DFT results

r²SCAN gives Ce3EuErN5 (No. 11) a volumetric mass density of 8.47 g/cm3, a signed distance to the hull of all other phases (positive above) of 24 meV per atom and a DOS at E_F of 0.88 per eV per atom. PBEsol+DMFT at 600 K with a fixed double counting gives TiNb4Te2S6 (No. 64) a magnetic-ion share of the DMFT DOS at the gap edge where that share is smaller (0 if gapless or if a wide band sets the gap) of 0.00 %. r²SCAN predicts that MgB10H8 (No. 15) has a modulus of rigidity of 11 GPa and a Young's modulus of 28 GPa. r²SCAN predicts that the (10-12) Ti3Mn2Si3 surface (No. 193) has a specific surface energy of 2.11 J/m2. r²SCAN gives Li3CuBeS3 (No. 8) a mean atomic volume of 15.3 Å3/atom. r2SCAN+rVV10 predicts that Fe3Sb2 (No. 194) has a mean atomic volume of 16.8 Å3/atom. r²SCAN gives Cs6MgGe6Si2 (Fmm2) (temperature: 300, carriers: electrons, doping: 19) a P-wave modulus (AMSET input) of 23 GPa. r2SCAN+U predicts that Ti2RuO6 (No. 136) has a ΔH_f of -2.58 eV/atom. r2SCAN+rVV10 gives Cu2TaO4 (No. 2) a highest magnetic moment on any atom of 0.61 Bohr magnetons, a μ_0M_s of 0.00 T and a lowest energy among non-FM spin configurations, referenced to FM of -16 meV per magnetic atom. r2SCAN+U+rVV10 gives NiCo2SnO6 (No. 12) a volumetric mass density of 5.66 g/cm3 and a signed distance to the hull of all other phases (positive above) of 208 meV per atom. r²SCAN gives GaTa5O14 (No. 13) (spin-unpolarized) a ΔH_f of -2.95 eV/atom. r²SCAN gives ScRhP (P4/nmm) a ΔH_f of -1.24 eV/atom. r²SCAN gives Sc3Co3RuPd2In3 (No. 44) a B_0 of 124 GPa. r²SCAN predicts that Lu2MgSe4 (Fd-3m) has a modulus of rigidity of 23 GPa and a Young's modulus of 61 GPa. GGA-PBEsol gives Nb4Fe7Sn (P-3m1) a mean atomic volume of 13.4 Å3/atom. the RPA on formation and cohesion (on r2SCAN's orbitals) gives Tc2Al (No. 139) a formation energy in the random phase approximation of -0.41 eV/atom and an E_coh (RPA) of 6.10 eV/atom. r²SCAN gives HgZnF4 (No. 15) a volumetric mass density of 7.29 g/cm3, a signed distance to the hull of all other phases (positive above) of 22 meV per atom and an atomization energy per atom of 2.96 eV/atom. r²SCAN gives Li7O2 (I4/mmm) (remark: the magnetic order is undecided) a net magnetization of 0.10 μB/atom. r2SCAN+U predicts that FeMoF6 (No. 13) has a B_0 of 49 GPa. r²SCAN gives the (10-17) Co3Ni4Ge surface (No. 166) a specific surface energy of 2.14 J/m2. r²SCAN gives hollandite-type manganese dioxide a mean atomic volume of 11.1 Å3/atom. When it is measured, the volume is 11.43 Å³/atom (diffraction). HSE gives Be15Al4O21 (No. 157) a mean atomic volume of 7.4 Å3/atom. r²SCAN predicts that Sn2Si (No. 193) has a volumetric mass density of 4.98 g/cm3, a signed distance to the hull of all other phases (positive above) of 90 meV per atom and an atomization energy per atom of 3.64 eV/atom. r²SCAN predicts that the (-111) surface of Ca3YAlTi3O12 (P1) has a specific surface energy of 1.38 J/m2. r²SCAN gives Mn3Zn2Ga (No. 164) a ΔH_f of -0.14 eV/atom. r²SCAN gives NiRhAs (No. 129) a B_0 of 208 GPa. r2SCAN+rVV10 predicts that CuPt-type Ga2SbAs has a net magnetization of 0.00 μB/atom. r²SCAN gives U3N5 (No. 15) a highest magnetic moment on any atom of 0.95 Bohr magnetons, a μ_0M_s of 0.31 T and a lowest energy among non-FM spin configurations, referenced to FM of 6 meV per magnetic atom. r2SCAN+U predicts that Ru2VO4F2 (No. 7) has a mean atomic volume of 11.0 Å3/atom. r²SCAN gives Sr2Fe3RuSi4 (P1) a B_0 of 81 GPa. r²SCAN predicts that YPdRuO5 (No. 12) has a mean atomic volume of 14.2 Å3/atom. r²SCAN gives YGe3N5 (No. 33) a theoretical minimum vertical gap between the valence and conduction bands of 1.42 eV.